Calculated properties

Formula  Method  Volume [Å³/atom]  measured
cinnabar (mercury(II) sulfide)  DFT-LDA  21  volume 23.55 Å³/atom (diffraction)